crystal  space group  system  observed  method  result
Cs4 K3 Na1 S16 W4  P1  -  -  HSE06+D3  cell volume per atom 28 Å^3/atom
MgSb2S4  Pnma  (102) surface  -  DFT (r2SCAN)  surface formation energy 0.2 J/m2
Ca7 O48 Po1 Ta16  Fmm2  -  -  HSEsol  cell volume per atom 13 Å^3/atom
Bi1 K8 O32 Sr8 V7  P1  -  -  hybrid DFT (HSE06)  calculated minimum direct energy gap 3.69 eV
Gd1 Li2 Nb20 O32 Sc1  P1  -  -  hybrid DFT (HSE06)  calculated band gap 1.1 eV
alpha-germanium monosulfide  -  -  smallest direct gap 1.7 eV (single crystal, 20 K, photoreflectance), band gap 1.65 eV  hybrid DFT (HSE06)  calculated minimum direct energy gap 1.58 eV; bandgap calculated with spin–orbit coupling (SOC) 1.01 eV
K3CuGeSi3  Pmn21  neutral Cu vacancy  -  DFT (r2SCAN)  vacancy-induced Δμ_tot 0.00 μB
Rh2WO6  I4/m  -  -  DFT (r2SCAN)  mass per unit volume 6.69 g cm⁻³; formation energy ΔEcp relative to the most competing phases 83 meV per atom; cohesive energy Ec 5.43 eV per atom